Calculated properties

Q: What does HSE give for Ag2 S1 Sn1 Te2 (Cmc21)?
A: The calculated minimum vertical gap between the valence and conduction bands is 0.65 eV and the calculated Eg (with SOC) is 0.49 eV.

Task: estimate the HSE result for Bi1 Ge1 Te3 (P-31m).
Answer: calculated minimum vertical gap between the valence and conduction bands 0.76 eV

Task: estimate the HSE result for Ag3 Na1 O2 (Ibam).
Answer: calculated minimum vertical gap between the valence and conduction bands 1.78 eV

Task: estimate the r²SCAN result for CdGaBO4 (I-4).
Answer: calculated minimum vertical gap between the valence and conduction bands 3.48 eV

Task: estimate the HSE result for A-type praseodymium(III) oxide (remark: 4f levels left out).
Answer: calculated minimum vertical gap between the valence and conduction bands 5.54 eV and calculated Eg (with SOC) 5.17 eV
Measurements on it find a band gap of 3.9 eV (single crystal, optical absorption edge).

Task: estimate the HSE result for CsSbTeO6 (Imma).
Answer: calculated minimum vertical gap between the valence and conduction bands 3.00 eV

Task: estimate the HSE result for Ag3 Cs1 Te2 (C2/m).
Answer: calculated minimum vertical gap between the valence and conduction bands 1.08 eV

Task: estimate the HSE result for GeSiS4 (I-4).
Answer: calculated minimum vertical gap between the valence and conduction bands 3.81 eV

Q: What does HSE give for monoclinic yttrium oxide?
A: The calculated minimum vertical gap between the valence and conduction bands is 5.82 eV and the calculated Eg (with SOC) is 5.60 eV.
Experiment gives Y2O3 (Ia-3) a band gap of 5.8 eV. Experiment gives Y2O3 (cubic, Ia-3) a band gap of 5.6 eV.

Q: What does HSE give for Li3Ti2V3O10 (P-1)?
A: The calculated minimum vertical gap between the valence and conduction bands is 2.59 eV, the mass per unit volume is 3.89 g/cm3 and the energy relative to competing phases is 45 meV atom⁻¹.

Q: What does r2SCAN+rVV10 give for Li2ZnCl4 (Pnma)?
A: The calculated minimum vertical gap between the valence and conduction bands is 5.39 eV.

Q: What does HSE give for B3 O9 Ra3 Y1 (R-3)?
A: The calculated minimum vertical gap between the valence and conduction bands is 5.82 eV and the calculated Eg (with SOC) is 5.72 eV.